First-principles data

Pd$_3$Pb (Pm$\bar{3}$m) by r2SCAN meta-GGA => shear modulus 49.8 GPa, modulus of elasticity in tension 134 GPa, negative ratio of transverse to axial strain 0.35, theoretical density 13 g/cm^3, bulk modulus −V(∂P/∂V) 146 GPa, universal anisotropy index (5G_V/G$_R$ + K$_V$/K$_R$ − 6) 0.26; vs expt.: density = 13.32 g/cm³ (zvyagintsevite)
ScAl$_3$ (P6$_3$/mmc) by r2SCAN meta-GGA => shear modulus 53.0 GPa, modulus of elasticity in tension 133 GPa, negative ratio of transverse to axial strain 0.25, theoretical density 3.04 g/cm^3, bulk modulus −V(∂P/∂V) 88.0 GPa, universal anisotropy index (5G_V/G$_R$ + K$_V$/K$_R$ − 6) 0.75; vs expt.: ScAl3 (L12 ordered cubic, Pm-3m): bulk modulus = 91.5 GPa (298 K); ScAl3 (L1_2, Pm-3m): Young's modulus = 166 GPa (298 K), Poisson's ratio = 0.22 (298 K); ScAl3 (Pm-3m): shear modulus = 68 GPa, density = 3.032 g/cm³ (X-ray density)
SnN2F2 (Cm) by r2SCAN+rVV10 => shear modulus 4.5 GPa, modulus of elasticity in tension 12.0 GPa, negative ratio of transverse to axial strain 0.33, theoretical density 3.21 g/cm^3, bulk modulus −V(∂P/∂V) 9.4 GPa, universal anisotropy index (5G_V/G$_R$ + K$_V$/K$_R$ − 6) 1.3
Ni$_3$P$_2$ (C2/m) by r2SCAN meta-GGA => shear modulus 69.7 GPa, modulus of elasticity in tension 185 GPa, negative ratio of transverse to axial strain 0.33, theoretical density 6.76 g/cm^3, bulk modulus −V(∂P/∂V) 171 GPa, universal anisotropy index (5G_V/G$_R$ + K$_V$/K$_R$ − 6) 0.60
Cs4UO2(CO3)3 (C2/c) by r2SCAN meta-GGA => shear modulus 10.5 GPa, modulus of elasticity in tension 27.7 GPa, negative ratio of transverse to axial strain 0.31, theoretical density 4.51 g/cm^3, bulk modulus −V(∂P/∂V) 23.0 GPa, universal anisotropy index (5G_V/G$_R$ + K$_V$/K$_R$ − 6) 0.60
K$_6$Na$_3$AlSb$_4$ (P6$_3$/mmc) by r2SCAN+rVV10 => shear modulus 12.2 GPa, modulus of elasticity in tension 30.5 GPa, negative ratio of transverse to axial strain 0.25, theoretical density 2.93 g/cm^3, bulk modulus −V(∂P/∂V) 20.0 GPa, universal anisotropy index (5G_V/G$_R$ + K$_V$/K$_R$ − 6) 0.08
C$_7$H$_{14}$ClNS$_2$Sn (P$\bar{1}$) by r2SCAN+rVV10 => shear modulus 5.4 GPa, modulus of elasticity in tension 14.0 GPa, negative ratio of transverse to axial strain 0.29, theoretical density 1.93 g/cm^3, bulk modulus −V(∂P/∂V) 10.9 GPa, universal anisotropy index (5G_V/G$_R$ + K$_V$/K$_R$ − 6) 2.3
LaGe (Cmcm) by r2SCAN meta-GGA => shear modulus 35.6 GPa, modulus of elasticity in tension 90.2 GPa, negative ratio of transverse to axial strain 0.27, theoretical density 6.52 g/cm^3, bulk modulus −V(∂P/∂V) 63.2 GPa, universal anisotropy index (5G_V/G$_R$ + K$_V$/K$_R$ − 6) 1.1
CaRu$_2$GaP (I4mm) by r2SCAN meta-GGA => shear modulus 59.5 GPa, modulus of elasticity in tension 152 GPa, negative ratio of transverse to axial strain 0.28, theoretical density 6.69 g/cm^3, bulk modulus −V(∂P/∂V) 113 GPa, universal anisotropy index (5G_V/G$_R$ + K$_V$/K$_R$ − 6) 0.55
Sr2InBiN (P4/mmm) by r2SCAN+rVV10 => shear modulus 37.6 GPa, modulus of elasticity in tension 91.5 GPa, negative ratio of transverse to axial strain 0.22, theoretical density 6.59 g/cm^3, bulk modulus −V(∂P/∂V) 53.2 GPa, universal anisotropy index (5G_V/G$_R$ + K$_V$/K$_R$ − 6) 0.09
NiPt$_3$Ga (Cmcm) by r2SCAN meta-GGA => shear modulus 73.8 GPa, modulus of elasticity in tension 200 GPa, negative ratio of transverse to axial strain 0.35, theoretical density 16.8 g/cm^3, bulk modulus −V(∂P/∂V) 227 GPa, universal anisotropy index (5G_V/G$_R$ + K$_V$/K$_R$ − 6) 0.51
C5H4O2N4 (P-1) by r2SCAN+rVV10 => shear modulus 11.4 GPa, modulus of elasticity in tension 29.0 GPa, negative ratio of transverse to axial strain 0.27, theoretical density 1.84 g/cm^3, bulk modulus −V(∂P/∂V) 16.4 GPa, universal anisotropy index (5G_V/G$_R$ + K$_V$/K$_R$ − 6) 9.2
MoRh$_2$Pt (Amm2) by r2SCAN meta-GGA => shear modulus 116 GPa, modulus of elasticity in tension 308 GPa, negative ratio of transverse to axial strain 0.32, theoretical density 14.3 g/cm^3, bulk modulus −V(∂P/∂V) 292 GPa, universal anisotropy index (5G_V/G$_R$ + K$_V$/K$_R$ − 6) 0.12
Zr$_2$Ti$_2$Co (C2/m) by r2SCAN meta-GGA => shear modulus 35.2 GPa, modulus of elasticity in tension 95.1 GPa, negative ratio of transverse to axial strain 0.35, theoretical density 6.13 g/cm^3, bulk modulus −V(∂P/∂V) 107 GPa, universal anisotropy index (5G_V/G$_R$ + K$_V$/K$_R$ − 6) 0.55
Ba$_3$ZnFe$_2$O$_9$ (P$\bar{3}$m1) by r2SCAN+U => shear modulus 67.3 GPa, modulus of elasticity in tension 172 GPa, negative ratio of transverse to axial strain 0.28, theoretical density 6.47 g/cm^3, bulk modulus −V(∂P/∂V) 128 GPa, universal anisotropy index (5G_V/G$_R$ + K$_V$/K$_R$ − 6) 0.83
Y$_2$Zr (I4/mmm) by r2SCAN meta-GGA => shear modulus 22.0 GPa, modulus of elasticity in tension 56.0 GPa, negative ratio of transverse to axial strain 0.27, theoretical density 5.00 g/cm^3, bulk modulus −V(∂P/∂V) 40.2 GPa, universal anisotropy index (5G_V/G$_R$ + K$_V$/K$_R$ − 6) 1.8